Formula & Space group & System & observed & Theory & Remark & Cell volume per atom [Å3/atom] \\
\hline
Bi3SbS3 & P21/m, #11 & +2% equibiaxial strain in (100) & - & r²SCAN & - & 32.3 \\
RbPuCO5 & P63/mmc, #194 & - & - & MACE-MPA-0 (machine-learned potential) & - & 16.5 \\
RbKTiCl6 & I-4 & - & - & PET-OMAD-S+D3(BJ) (machine-learned potential) & - & 24.3 \\
Hg2Pb4SeTe5 & P3m1, #156 & - & - & PET-OMAD-S+D3(BJ) (machine-learned potential) & - & 38.8 \\
Na2ScFeO4 & P2/m, #10 & - & - & r²SCAN & - & 11.1 \\
Al3B4N4P3 & Imm2, #44 & - & - & r²SCAN+rVV10 & - & 10.8 \\
delafossite AgInO2 & R-3m & - & volume 14.63 Å³/atom (diffraction) & HSE06 & - & 14.9 \\
VPdSi & Pnma & - & - & PBEsol & - & 13.6 \\
Ir2Ga2Ge & P-3m1, #164 & - & - & MACE-MPA-0 (machine-learned potential) & doubtful: it relaxed to a cell whose proportions differ from the given one's by over 8% & 16.3 \\
Li2SnGeS4 & Cm, #8 & -0.5% equibiaxial strain in (100) & - & PET-OMat-S (machine-learned potential) & - & 21.9 \\
NaP3O8 & C2/m, #12 & [001] axis strained uniaxially by -1% & - & PBEsol & - & 11.2 \\
TaCr2 & P63/mmc, #194 & - & volume 14.11 Å³/atom (diffraction) & vdW-DF3-opt1 & - & 13.5 \\
Mn2AlB2 MAB phase & Cmmm & +1% uniaxial strain along [001] & unstrained Mn2AlB2 (Cmmm): volume 9.35 Å³/atom (diffraction) & CHGNet 0.3.0 (machine-learned potential) & - & 9.3 \\
Ti5Sb & Cmmm, #65 & - & - & PBEsol & - & 17.1 \\
Mg2TiCd & P4/mmm & - & - & MACE-MPA-0 (machine-learned potential) & - & 20.0 \\
VPt3 & Pmmn, #59 & - & VPt3 (Pm-3m): volume 14.49 Å³/atom (diffraction) & SevenNet-0 (machine-learned potential) & - & 15.0 \\
GaAl3PSb3 & R3m & - & - & PBEsol & - & 27.0 \\
HfNi6Ge6 & P6/mmm, #191 & -1.5% equibiaxial strain in (0001) & - & HSE06 & - & 12.9 \\
KOsBr6 & R-3m & at 1 GPa & - & r²SCAN & - & 33.7 \\
MgCrRh2 & P4/mmm, #123 & - & - & r²SCAN & - & 14.2 \\
Sr6Pt2Au & P-31m & +2.4% biaxial strain in the (0001) plane & - & r²SCAN & - & 40.0 \\
Be2SnGeBi4 & I-4, #82 & - & - & PBEsol & - & 28.9 \\
Ti4Co2LiIn4 & P2/m, #10 & - & - & r²SCAN & - & 17.6 \\
ramsdellite TiO2 & - & [001] axis strained uniaxially by +1.2% & unstrained TiO2 (Pnma): volume 11.43 Å³/atom (diffraction) & PBEsol & - & 11.3 \\